## ZrCoIn (space group #189), (101̄0) surface plane
r2SCAN meta-GGA results
surface energy: 1.8 J/m2

## LiBSe₂ (space group #122)
r²SCAN+rVV10 results
net magnetic moment: 0.0 μB/atom

## La₆O₆(O₂)₅ (space group #12)
r²SCAN+rVV10 results
density: 5.77 g/cm³
energy above competing phases: 62 meV/atom
cohesive energy: 5.79 eV/atom

## LaLu(BO₃)₂ (space group #11)
r2SCAN meta-GGA results
net magnetic moment: 0.0 μB/atom

## Sr₃ScAs₃ (space group #64)
r2SCAN meta-GGA results
formation energy: -1.4 eV/atom

## Cu₄MgNiGa₂S₈ (space group #119)
r2SCAN meta-GGA results
shear modulus: 26 GPa
Young's modulus: 70 GPa

## CaMg₂Sb₂ (space group #43), (110) surface plane
r²SCAN+rVV10 results
surface energy: 0.6 J/m2

## L12 FePt₃
r2SCAN meta-GGA results
bulk modulus: 250 GPa

## CsSb₃O₈ (space group #164)
r2SCAN meta-GGA results
calculated band gap: 2.4 eV

## cubic BaF₂
HSE06 hybrid DFT results
calculated least direct gap: 8.87 eV
calculated band gap with spin-orbit coupling: 8.74 eV
experiment: smallest direct gap = 11.0 eV (far-UV reflectance), band gap = 11.0 eV (cubic fluorite)

## LiBi₂VO₆ (space group #146)
r²SCAN, static, by perturbation theory results
powder-averaged static d: 17.30 pm/V
largest static d for like polarisations: 25.55 pm/V

## Ge₄AsTe₄ (space group #8)
rev-vdW-DF2 results
net magnetic moment: 0.0 μB/atom

## Ni₁₂O₁₃ (space group #148)
r2SCAN meta-GGA results
net magnetic moment: 0.0 μB/atom

## BeGa₂O₄ (space group #122), temperature: 300
Boltzmann equation in PET-MAD, on a structure that the potential relaxed and DFT didn't results
share of the lattice thermal conductivity that is tunnelling between modes at 300 K by the Boltzmann equation in a learned potential: 1.48 %
share of the heat-carrying phonons' scattering that is by four-phonon collisions at 300 K by the Boltzmann equation in a learned potential: 3.7 %
free path beyond which half of the heat is carried at 300 K by the Boltzmann equation in a learned potential: 91.8 nm
lattice thermal conductivity along a at 300 K by the Boltzmann equation in a learned potential: 23.39 W/(m K)
lattice thermal conductivity along b at 300 K by the Boltzmann equation in a learned potential: 23.39 W/(m K)
lattice thermal conductivity along c at 300 K by the Boltzmann equation in a learned potential: 25.82 W/(m K)

## MgAl3NOF12 (space group R3m)
r²SCAN+rVV10 results
bulk modulus: 63 GPa

## S (space group #154)
HSE06 hybrid DFT results
calculated least direct gap: 3.00 eV

## NaLiMo₂O₂Br₂F₈ (space group #2)
rev-vdW-DF2 results
density: 3.54 g/cm³
energy above competing phases: 19 meV/atom

## LiYMgWN4 (space group Pc)
r2SCAN meta-GGA results
electronic permittivity: 5.11
lowest optical vibration at Γ: 93 cm⁻¹
highest vibration at Γ, with the longitudinal shift: 904 cm⁻¹
mean frequency of the polar vibrations: 285 cm⁻¹

## Li2Ni3O5 (space group C2/m)
r²SCAN+U, harmonic results
lowest optical phonon at Γ (negative if imaginary) by r2SCAN+U: 228 cm⁻¹
highest phonon at Γ without the LO shift by r2SCAN+U: 542 cm⁻¹
lowest phonon among the waves that double the cell (negative if imaginary) by r2SCAN+U: -196 cm⁻¹
most imaginary phonon (negative, or 0 if there is none) by r2SCAN+U: -196 cm⁻¹
top of the phonon spectrum by r2SCAN+U: 567 cm⁻¹

## CuAu₃Ga₂Al₂Te₈ (space group #81), temperature: 300
r²SCAN+rVV10 results
lattice thermal conductivity along c at 300 K by the Boltzmann equation in r2SCAN: 0.33 W/(m K)

## CaZr₂Ge₂O₆(BO₃)₂ (space group #148)
r2SCAN meta-GGA results
volume: 11 Å³/atom

## Rb12WO6 (space group R-3)
r²SCAN, from the optical spectrum results
plasma energy of the free electrons: 1.97 eV

## Zr7TiNi4 (space group Imma)
r2SCAN meta-GGA results
density: 7.06 g/cm³
cohesive energy: 5.49 eV/atom
states at Fermi level: 1.146 per eV per atom

## PON (space group #9)
r2SCAN meta-GGA results
formation energy: -1.2 eV/atom
experiment: PON (alloy, I-42d): formation enthalpy = -371.7 kJ/mol (298 K, high-temperature solution calorimetry in sodium molybdate melt)